Sr4Ga(CN2)N3 (P21/c): calculated and measured properties

### Volume
| source | value | notes |
|---|---|---|
| r²SCAN | 16.78 Å³/atom | calculated |
| lab | 16.73 Å³/atom | 150 K, diffraction |